- Cs2MnFeH6 (I4/mmm): DFT (r2SCAN) net magnetization 0.00 μB/atom
- Cs2CoCrS4 (C2/m): r2SCAN+rVV10 volume per atom 28.1 Å3/atom
- RbRuBr6 (R-3m): r2SCAN+rVV10 energy by which FM order is favored over the best competing order -24 meV per magnetic atom
- BaVO3 (P6_3/mmc): DFT (r2SCAN) density 5.74 g/cm^3, energy above the convex hull of competing phases 114 meV atom⁻¹, cohesive energy 5.96 eV atom⁻¹
- Cs2LiLuF6 (Fm-3m): hybrid DFT (HSE06) calculated band gap 9.53 eV
- Cs4NiO5 (Cm): r2SCAN+U density 4.42 g/cm^3, energy above the convex hull of competing phases 83 meV atom⁻¹, density of states at the Fermi energy 0.43 per eV per atom
- Cr2VF6 (P2_1/c): r2SCAN+U largest local moment 3.13 μB, saturation magnetic polarisation Js 1.12 T, energy by which FM order is favored over the best competing order 2 meV per magnetic atom
- Tl2HgSiTe4 (C222): hybrid DFT (HSE06) calculated smallest direct gap 0.99 eV
- (N2S3)(AsF6)2 (P1): r2SCAN+D4 volume per atom 16.2 Å3/atom
- InGa2Al2Sb5 (C2): DFT (r2SCAN) volume per atom 30.2 Å3/atom
- GeF2 (Fm-3m): DFT (PBE) volume per atom 14.2 Å3/atom; vs observed: GeF2 (P212121): volume 16.73 Å³/atom (diffraction)
- Ba3PtI4 (P-3m1): hybrid DFT (HSE06) calculated band gap 2.77 eV
- Sc(HF2)F2 (C2/m): DFT (r2SCAN) K0 30 GPa
- YCo4Cu (P-3m1): DFT (r2SCAN) calculated band gap 0.00 eV
- Y2O3 (R-3c): DFT (PBE) net magnetization 0.00 μB/atom
- BSF (Amm2): rev-vdW-DF2 E_form -1.46 eV atom⁻¹
- MgBe3SiC3 (P2_1/m): DFT (r2SCAN) density 2.83 g/cm^3, energy above the convex hull of competing phases 44 meV atom⁻¹, cohesive energy 5.27 eV atom⁻¹
- MnCuAs (P-62m): DFT (PBE) largest local moment 3.67 μB, saturation magnetic polarisation Js 0.00 T, absolute DOS spin polarization at EF 0.0 %, energy by which FM order is favored over the best competing order -177 meV per magnetic atom; vs observed: MnCuAs (Pnma): ordered moment 4.3 μB (for Mn, give or take 0.2, at 6 K, by neutron diffraction, on a single crystal of Cu₀.₉₈Mn₀.₉₆As)
- MnCo4Al (Cmmm): DFT (r2SCAN) net magnetization 1.68 μB/atom
- Mo3S3Br (R-3): DFT (r2SCAN) shear modulus G 18.6 GPa, Young's modulus (Y) 48.8 GPa
- Sn9Si16O30S20 (C2), compare: mixture: RPBE against the same mixture RPBE formation energy with respect to the mixture of competing phases 24 meV atom⁻¹
- Li5Ni8Al5O18 (Cm): r2SCAN+U E_form -2.19 eV atom⁻¹
- ScMgB (P-3m1): DFT (r2SCAN) net magnetization 0.04 μB/atom
- Ba3Ag3Bi2Sb (P3m1): hybrid DFT (HSE06) net magnetization 0.00 μB/atom